When MgAl2CS2 in P-3m1 is calculated with GGA-PBE, the computed least direct gap is 1.23 eV.
We ran r²SCAN+rVV10 on MnTi2S6 in P-3m1 and found that its formation energy is -1.28 eV per atom.
When CrV2I6 in C2/m is calculated with HSE, the band gap by HSE06 is 1.76 eV.
We ran r²SCAN on CsCl-type LiTl and found that its volume is 20.5 Å³ per atom. When LiTl (Pm-3m) is measured, the volume is 20.07 Å³/atom (diffraction).
When Ra3Sr2Fe3O12 in R3 is calculated with r²SCAN+U, the density is 6.89 g/cm³ and the energy above competing phases is 41 meV/atom.
We ran GGA-PBE on Zr2F7 in P21/m and found that its largest atomic moment is 0.31 μB, its magnetisation is 0.00 T and its lead of parallel spins over the best other order is -5 meV per magnetic atom.
We ran r²SCAN on FeCoAl in P-3m1 and found that its volume is 11.4 Å³ per atom.
We ran GGA-PBE on ReOs3 in P6_3/mmc and found that its bulk modulus is 395 GPa.
When NpRhSn in P-62m is calculated with GGA-PBE, the magnetic moment is 0.00 μB per atom.
When YOs2B2 in Fddd is calculated with r²SCAN, the formation energy is -0.54 eV per atom.
We ran r²SCAN+U linear response, Monte Carlo on LiMnO2 in Pmmn (transition: Néel) and found that its Néel temperature by linear response is 170 K. As measured, it has a Néel temperature of 261.5 K (by neutron diffraction, on a powder).
We ran GGA-PBEsol on calcite-type AlBO3 and found that its volume is 7.9 Å³ per atom. As measured, it has a volume of 7.91 Å³/atom (diffraction).
We ran r²SCAN on NaCl-type RhN (remark: the magnetic order is undecided) and found that its magnetic moment is 0.09 μB per atom.
When defect chalcopyrite HgGa2S4 is calculated with a fit to the RPA's screening (on r²SCAN's bands), the inverse range of the screening is 1.24 Å⁻¹.
When CrMoBr2Cl4 in Fdd2 is calculated with r²SCAN+U+rVV10, the magnetic moment is 0.75 μB per atom.
When NaIn3S4 in I422 is calculated with HSE, the computed least direct gap is 2.42 eV.
When CsZn4P3 in P4/mmm is calculated with HSE, the computed band gap is 0.89 eV.
We ran r²SCAN+U+rVV10 fit to orders, mean field on Mn4F11 in P1 (transition: Curie) and found that its mean-field Curie temperature by the fit to orders is 488 K.
We ran GGA-PBE on TbHO in Pnma and found that its volume is 12.5 Å³ per atom.
When NaLi2YP2 in P-3m1 is calculated with r²SCAN, the bulk modulus is 49 GPa.
We ran r²SCAN on A15 Ti3Hg in Pm-3n and found that its density is 8.28 g/cm³ and its states at Fermi level is 0.82 per eV per atom.
When PtVO4 in I4_1md is calculated with HSE, the computed least direct gap is 2.37 eV.
When Y4Se5S in Pmc21 is calculated with r²SCAN, the bulk modulus is 73 GPa.
We ran r²SCAN+U on Li6Mn5O12 in C2/m and found that its volume is 9.5 Å³ per atom.
We ran r²SCAN on Sm2SnS5 in Pbam (spin polarisation off) and found that its density is 5.56 g/cm³.
When (H3O)UO2(PO4)·3H2O in P2_1 is calculated with r²SCAN+rVV10, the density is 3.49 g/cm³, the energy above competing phases is -14 meV/atom and the cohesive energy is 4.53 eV/atom. As measured, (H3O)2(UO2)2(PO4)2(H2O)6 (chernikovite, P4/nmm) has a density of 3.27 g/cm³ (from X-ray cell).
We ran r²SCAN on MnCo3 in Pm-3m and found that its magnetic moment is 2.25 μB per atom. As measured, Co0.75Mn0.25 (alloy, Fm-3m) has a saturation moment per atom of 0.5 μB (magnetisation).
We ran r²SCAN+D4 on PCl5 in I4/m and found that its magnetic moment is 0.00 μB per atom.
We ran r²SCAN on Li2MgV3O8 in P4_332 (remark: the magnetic order is undecided) and found that its magnetic moment is 0.21 μB per atom.
When Sr2LaTaO6 in R-3 is calculated with HSE, the computed band gap is 5.20 eV.
When GdAs in Fm-3m is calculated with r²SCAN+rVV10, the computed band gap is 0.00 eV.
When Ba2GaTaO6 in Fm-3m is calculated with HSE, the computed least direct gap is 5.53 eV.